Calculations on potassium-intercalated graphite (KC$_8$) with r2SCAN (remark: doubtful: it includes the strain energy of another functional's geometry) yield a formation energy per atom of -0.14 eV per atom. Measurements on it find a formation enthalpy of -0.037 eV/atom.

Calculations on galena (PbS) (space group Fm-3m) (+1.5% biaxial strain in the (001) plane) with r2SCAN (remark: without LO-TO splitting) yield a maximum zone-center phonon frequency (no LO-TO splitting) of 42 cm^-1. Experimentally, unstrained PbS (Fm-3m) has a highest zone-centre phonon of 65.04 cm⁻¹ (300 K, zone-centre TO phonon).

With GLLB-SC, we obtain for Al$_3$As$_2$PO$_{12}$ (space group C2, No. 5) a m$_e$* of 0.75 m₀.

Calculations on AuO$_2$ (space group Cmcm, No. 63) (-1.6% uniaxial deformation along [100]) with PBE+D3(BJ) yield an a-axis lattice constant of 2.993 Å, a lattice parameter b of 10.87 Å, a c-axis lattice parameter of 5.144 Å, a ρ$_{calc}$ of 9.087 g/cm^3, a ⟨d$_{NN}$⟩ of 1.977 Å and a minimum first-shell coordination distance d$_{min}$ of O of 1.976 Å.

Calculations on NaMn2Ga3O8 (space group Pmna) with PBE+U yield an a-axis lattice constant of 5.873 Å, a lattice parameter b of 6.115 Å and a c-axis lattice parameter of 8.752 Å.

Calculations on Hf2SnSiO8 (space group I-4m2) (+2% biaxial strain in the (100) plane) with PBE yield a calculated E$_g$ of 2.90 eV.

Calculations on Ba$_3$GeTe$_4$ (space group Pm$\bar{3}$m, No. 221) with RPBE yield a formation energy per atom of -1.37 eV per atom.

Calculations on Pd$_2$Ni$_3$ (space group Immm, No. 71) (moments aligned ferromagnetically) with WC yield a net magnetization of 0.55 Bohr magnetons per atom.